{"formula": "tetragonal ZnCo4GdSi3", "sg": "P4/mmm", "xc": "r2SCAN", "enthalpy of formation [eV/atom]": -0.50}
{"formula": "orthorhombic Pt2PaGd", "sg": "Amm2", "xc": "r2SCAN", "mean atomic volume [A^3/atom]": 22.4}
{"formula": "freboldite (cobalt(II) selenide)", "xc": "r2SCAN", "mean atomic volume [A^3/atom]": 15.7, "lab value": "volume = 15.12 Å³/atom (diffraction)"}
{"formula": "tetragonal Pt2W3Ta11S2", "sg": "P4mm", "xc": "r2SCAN+rVV10", "mean atomic volume [A^3/atom]": 16.8}
{"formula": "orthorhombic ZrCuNaS3", "sg": "Cmcm", "xc": "r2SCAN+rVV10", "energy change ΔE on losing sulfur as a solid [eV per S atom]": 1.17, "mass fraction released as S in the first step [%]": 3.5}
{"formula": "orthorhombic Mn3RaO6", "sg": "Cmcm", "xc": "r2SCAN", "enthalpy of formation [eV/atom]": -2.29}
{"formula": "monoclinic ZnCuNi3Mn", "sg": "C2", "xc": "r2SCAN", "magnetic moment [μB per atom]": 0.88}
{"formula": "La3CoN5", "sg": "I4/mcm", "xc": "r2SCAN", "largest local moment [Bohr magnetons]": 0.44, "Js [T]": 0.09, "abs((N_↑ − N_↓)/(N_↑ + N_↓)) at EF [%]": 79, "lowest energy among non-FM spin configurations, referenced to FM [meV per magnetic atom]": 7.9}